At the HSE06 level, GdB2O4(OH) (P21/c) shows a calculated lowest direct bandgap of 6.91 eV.

When Y2Si2O7 (C2/m) is measured, the density is 4.05 g/cm³ (keiviite, monoclinic, thortveitite group). At the HSE06 level, beta-Y2Si2O7 (C2/m) shows a calculated lowest direct bandgap of 6.62 eV, a calculated density of 4.01 g cm⁻³ and an E$_{compound}$ − E$_{competing}$ phases of -21 meV/atom.

At the HSE06 level, monoclinic LiBiSi$_{2}$O$_{6}$ (C2/c) shows a calculated lowest direct bandgap of 4.91 eV.

Measurements on K2SiF6 (Fm-3m) find an optical gap of 9.6 eV (powder, 7.3 K, exciton peak in synchrotron VUV luminescence excitation spectrum). At the HSE06 level, cubic potassium silicofluoride (Fm-3m) shows a calculated lowest direct bandgap of 10.14 eV.

Experiment gives CdSiP2 (I-42d) a smallest direct gap of 2.71 eV (chalcopyrite, 90 K, thermoreflectance), a band gap of 2.21 eV (chalcopyrite, 300 K, pseudodirect, undoped) and a density of 3.97 g/cm³ (298 K, pycnometry). According to HSE06, CdSiP2 (I-42d) has a calculated lowest direct bandgap of 2.02 eV, a calculated E$_{g}$^SOC of 2.02 eV, a calculated density of 3.96 g cm⁻³ and an E$_{compound}$ − E$_{competing}$ phases of -102 meV/atom.

According to HSE06+D3, In4Sb3P (Pmm2) has a calculated lowest direct bandgap of 0.46 eV, a calculated E$_{g}$^SOC of 0.29 eV, a calculated density of 5.73 g cm⁻³ and an E$_{compound}$ − E$_{competing}$ phases of 27 meV/atom.

At the HSE06 level, Cs2CO3 (P21/c) shows a calculated lowest direct bandgap of 5.33 eV.

According to HSE06+D3, tetragonal Ag$_{3}$InGa$_{2}$S$_{6}$ (silver indium gallium sulfide) (I-4) has a calculated lowest direct bandgap of 2.05 eV, a calculated E$_{g}$^SOC of 2.04 eV, a calculated density of 4.89 g cm⁻³ and an E$_{compound}$ − E$_{competing}$ phases of 1 meV/atom.

According to HSE06, orthorhombic Ge$_{4}$Se$_{9}$ (Pca2$_{1}$) has a calculated lowest direct bandgap of 2.28 eV and a calculated E$_{g}$^SOC of 2.24 eV.

Measurements on Cd2ZnSe3 (alloy, P63mc) find a band gap of 1.99 eV (295 K, photoluminescence). At the HSE06 level, monoclinic Cd$_{2}$ZnSe$_{3}$ (cadmium zinc selenide) (Cc) shows a calculated lowest direct bandgap of 1.75 eV.

According to r²SCAN+U, Cu3VO6 (Cmc21) has a calculated lowest direct bandgap of 1.32 eV.

Measurements on ZnInGaO4 (R-3m) find a band gap of 3.27 eV (powder, optical gap). Measurements on ZnInGaO4 (amorphous) find a density of 5.9 g/cm³ (film, X-ray reflectivity). Measurements on ZnInGaO4 (phase not stated) find a band gap of 3.4 eV. According to HSE06+D3, rhombohedral IGZO (ZnInGaO$_{4}$) (R3m) has a calculated lowest direct bandgap of 3.14 eV, a calculated E$_{g}$^SOC of 3.13 eV, a calculated density of 6.52 g cm⁻³ and an E$_{compound}$ − E$_{competing}$ phases of 24 meV/atom.

At the HSE06 level, triclinic TlPdF$_{6}$ (thallium palladium fluoride) (P-1) shows a calculated lowest direct bandgap of 2.36 eV.

At the HSE06 level, triclinic PtICl (P-1) shows a calculated lowest direct bandgap of 2.38 eV.

According to HSE06, monoclinic NaLiZnP$_{2}$O$_{7}$ (P2$_{1}$/c) has a calculated lowest direct bandgap of 6.42 eV.

According to HSE06, Ba3SrO4 (Pm-3m) has a calculated lowest direct bandgap of 3.45 eV, a calculated E$_{g}$^SOC of 3.34 eV, a calculated density of 5.78 g cm⁻³ and an E$_{compound}$ − E$_{competing}$ phases of 34 meV/atom.